Computed values

Task: estimate the r2SCAN result for the Cd_Ag defect (site 2 of 2) in Ag2Ba2Se3 (P-1) (1 out of 8).
Answer: theoretical largest energy gap near the Fermi level 1.299 eV and theoretical highest occupied to lowest unoccupied eigenvalue gap 0.000 eV

Task: estimate the TASK result for rutile tin dioxide.
Answer: theoretical largest energy gap near the Fermi level 2.756 eV and theoretical highest occupied to lowest unoccupied eigenvalue gap 2.756 eV
When it is measured, the band gap is 3.7 eV (rutile, 0 K).

Task: estimate the PBEsol result for the Ba_La defect in Br6K2LaRb (R3) (1 out of 4).
Answer: theoretical largest energy gap near the Fermi level 4.054 eV and theoretical highest occupied to lowest unoccupied eigenvalue gap 0.000 eV

Task: estimate the HSE06 result for the Sr_i[0] defect in BaO6Sc2Sr2 (I4/mmm) (33-atom supercell) (remark: doubtful: the run may have ended in a false, metastable or unconverged electronic or spin state).
Answer: theoretical largest energy gap near the Fermi level 2.732 eV and theoretical highest occupied to lowest unoccupied eigenvalue gap 0.495 eV

Task: estimate the r2SCANh result for the Se_Cl[0] defect in Cl2Ni3O10Se4 (C2/m) (38-atom supercell) (remark: not the ground state).
Answer: theoretical largest energy gap near the Fermi level 1.658 eV, theoretical highest occupied to lowest unoccupied eigenvalue gap 1.088 eV, total spin magnetic moment of the cell 11 μB and largest single-site spin moment (m_max) 1.726 μB

Q: What does HSE06 give for the Br_At defect (22-fold site) in AtBaH2 (Cm) (1 out of 8)?
A: The theoretical largest energy gap near the Fermi level is 3.754 eV and the theoretical highest occupied to lowest unoccupied eigenvalue gap is 3.754 eV.

Q: What does MGGAC give for a neutral Al vacancy in CdAl2Te4 (P-42m) (28-atom cell)?
A: The theoretical largest energy gap near the Fermi level is 1.119 eV and the theoretical highest occupied to lowest unoccupied eigenvalue gap is 0.000 eV.

Q: What does HSE06 give for Bi substituting for Sr (12-fold site) in Ruddlesden–Popper Sr3Ti2O7 (I4/mmm) (1 in 6) (remark: doubtful: a missing or small moment may come from starting with too little spin, or none)?
A: The theoretical largest energy gap near the Fermi level is 3.609 eV, the total spin magnetic moment of the cell is 0.000 μB and the largest single-site spin moment (m_max) is 0.000 μB.
Measurements on undoped Sr3Ti2O7 (layered perovskite, I4/mmm) find a band gap of 3.2 eV.

Task: estimate the r2SCAN result for the Al_In defect (site 1 of 2) in CdIn2SeTe3 (P1) (1 out of 10).
Answer: theoretical largest energy gap near the Fermi level 1.382 eV and theoretical highest occupied to lowest unoccupied eigenvalue gap 1.382 eV

Task: estimate the HISS result for the Nb_Si defect (site 2 of 3) in open-framework silicon (Si24) (1 out of 36).
Answer: theoretical largest energy gap near the Fermi level 1.041 eV, theoretical highest occupied to lowest unoccupied eigenvalue gap 1.041 eV, total spin magnetic moment of the cell 1 μB and largest single-site spin moment (m_max) 0.714 μB
Measurements on undoped Si (Si24, orthorhombic, Cmcm) find a band gap of 1.3 eV (direct, approximate value).

Q: What does AM05 give for Sn2Ge2SeTe3 (Cm)?
A: The theoretical largest energy gap near the Fermi level is 0.381 eV and the theoretical highest occupied to lowest unoccupied eigenvalue gap is 0.381 eV.

Q: What does HISS give for CaN4Sr2W (Pmn21)?
A: The theoretical largest energy gap near the Fermi level is 3.602 eV and the theoretical highest occupied to lowest unoccupied eigenvalue gap is 3.602 eV.

Task: estimate the r2SCAN result for Cl substituting for S in Cu2Al2STe3 (C2) (1 in 4) (remark: doubtful: the moment doesn't fit the electron count, so bands are partly filled on this k-mesh).
Answer: theoretical largest energy gap near the Fermi level 1.079 eV and theoretical highest occupied to lowest unoccupied eigenvalue gap 0.000 eV

Q: What does PBEsol give for Al5As3Se3 (Pm)?
A: The theoretical largest energy gap near the Fermi level is 1.130 eV and the theoretical highest occupied to lowest unoccupied eigenvalue gap is 1.130 eV.

Task: estimate the GW (G0W0 from PBEsol) result for hexagonal zinc selenide.
Answer: theoretical largest energy gap near the Fermi level 2.222 eV and theoretical highest occupied to lowest unoccupied eigenvalue gap 2.222 eV
Experimentally, it has a band gap of 2.83 eV (wurtzite).

Q: What does HSE06 give for Cd4Se3Te (R3m)?
A: The theoretical largest energy gap near the Fermi level is 0.904 eV and the theoretical highest occupied to lowest unoccupied eigenvalue gap is 0.904 eV.

Task: estimate the B1WC result for the Sn_Ge defect (site 4 of 8) in Ge11Si (C2) (1 out of 33) (remark: doubtful: the step to a band edge, which was taken from another method's bands, may not hold here).
Answer: theoretical largest energy gap near the Fermi level 0.823 eV and theoretical highest occupied to lowest unoccupied eigenvalue gap 0.823 eV

Q: What does BLYP give for a neutral O vacancy (site 1 of 4) in Pb2HfTiO6 (Cm) (30-atom cell)?
A: The theoretical largest energy gap near the Fermi level is 1.585 eV and the theoretical highest occupied to lowest unoccupied eigenvalue gap is 0.701 eV.

Q: What does BEEF-vdW give for Se substituting for Al in β-Al2TiO5 (Cmcm) (1 in 12)?
A: The theoretical largest energy gap near the Fermi level is 2.255 eV and the theoretical highest occupied to lowest unoccupied eigenvalue gap is 0.000 eV.

Task: estimate the r2SCAN result for the S_O defect (next to 2 Ti) in orthorhombic perovskite barium titanate (1 out of 24).
Answer: theoretical largest energy gap near the Fermi level 2.412 eV and theoretical highest occupied to lowest unoccupied eigenvalue gap 2.412 eV
As measured, undoped BaTiO3 (perovskite, P4mm) has a band gap of 3.3 eV (approximate).

Q: What does HSE06 give for Cl substituting for S in MgZn3S4 (P-43m) (1 in 16)?
A: The theoretical largest energy gap near the Fermi level is 3.375 eV and the theoretical highest occupied to lowest unoccupied eigenvalue gap is 0.000 eV.
Experimentally, Zn0.75Mg0.25S (alloy, P63mc) has a band gap of 3.95 eV (film, 300 K, optical transmission).

Task: estimate the DD-r2SCANH result for GaInS3 (P61).
Answer: theoretical largest energy gap near the Fermi level 3.776 eV and theoretical highest occupied to lowest unoccupied eigenvalue gap 3.776 eV
In experiments on GaInS3 (P61), the band gap is 2.73 eV (imaging spectroscopic ellipsometry).

Q: What does r2SCAN give for the Pb_Si defect in high-pressure clinoenstatite (magnesium metasilicate) (x_Pb = 25%) (remark: doubtful)?
A: The theoretical largest energy gap near the Fermi level is 2.972 eV.
Experimentally, undoped MgSiO3 (enstatite, Pbca) has a band gap of 8.8 eV (300 K, normal-incidence specular reflectance).

Task: estimate the HSE06 result for the O_i[0] defect in double perovskite AlCa2NbO6 (40-atom supercell).
Answer: theoretical largest energy gap near the Fermi level 4.963 eV and theoretical highest occupied to lowest unoccupied eigenvalue gap 4.963 eV